First-principles data

Q: What does PET-MAD-S 1.6 (machine-learned potential) give for InAl6Sb5As2 (Imm2)?
A: The Voigt–Reuss–Hill shear modulus is 28.75 GPa and the Hill Young's modulus E_H is 73.20 GPa.

Q: What does PET-OMat-S (machine-learned potential) give for InN₂Sc (Cm, no. 8)?
A: The Voigt–Reuss–Hill shear modulus is 101.1 GPa, the Hill Young's modulus E_H is 254.8 GPa, the Voigt-Reuss-Hill Poisson ratio ν_VRH is 0.260, the isotropic aggregate V_P is 7.010 km s⁻¹, the v_t (polycrystal) is 3.992 km s⁻¹ and the Debye temperature Θ_D from the average sound velocity is 572.5 K.

Task: estimate the PET-OMAD-S (machine-learned potential) result for beta-trilithium antimonide.
Answer: Voigt–Reuss–Hill shear modulus 22.62 GPa, Hill Young's modulus E_H 55.14 GPa, elastic modulus C11 43.27 GPa, elastic modulus C12 27.42 GPa and elastic modulus C44 44.10 GPa

Task: estimate the MACE-MPA-0 (machine-learned potential) result for Si₂TiZr (Cmmm, no. 65).
Answer: Voigt–Reuss–Hill shear modulus 33.97 GPa and Hill Young's modulus E_H 92.76 GPa

Task: estimate the PBE result for AlGaN₂ (P3m1, no. 156).
Answer: Voigt–Reuss–Hill shear modulus 112.1 GPa, Hill Young's modulus E_H 279.4 GPa, elastic modulus C11 348.9 GPa, elastic modulus C12 119.8 GPa and elastic modulus C13 86.25 GPa

Task: estimate the MACE-MPA-0 (machine-learned potential) result for GeO₄Sn (I4̄m2, no. 119).
Answer: Voigt–Reuss–Hill shear modulus 61.83 GPa, Hill Young's modulus E_H 162.8 GPa, elastic modulus C11 268.3 GPa, elastic modulus C12 76.23 GPa, elastic modulus C13 112.0 GPa and elastic modulus C33 199.1 GPa

Task: estimate the PET-OMAD-S (machine-learned potential) result for ZnAlPS (R3m).
Answer: Voigt–Reuss–Hill shear modulus 39.58 GPa, Hill Young's modulus E_H 101.6 GPa, elastic modulus C11 137.5 GPa, elastic modulus C12 51.32 GPa, elastic modulus C13 43.43 GPa and elastic modulus C33 151.2 GPa

Task: estimate the PET-OMat-S (machine-learned potential) result for CdS (cadmium monosulfide) (P6₃mc, no. 186) (same cell size and shape as CdSe).
Answer: Voigt–Reuss–Hill shear modulus 17.98 GPa, Hill Young's modulus E_H 44.04 GPa, elastic modulus C11 52.08 GPa, elastic modulus C12 16.82 GPa, elastic modulus C13 11.51 GPa and elastic modulus C33 56.26 GPa
In experiments on unstrained CdS (P63mc), the C11 is 90.7 GPa, the C12 is 53.34 GPa and the C13 is 51 GPa. In experiments on unstrained CdS (hexagonal, P63mc), the shear modulus is 15 GPa (polycrystal, 293 K), the Young's modulus is 42 GPa (polycrystal, 293 K) and the C33 is 91.83 GPa (single crystal, 298 K).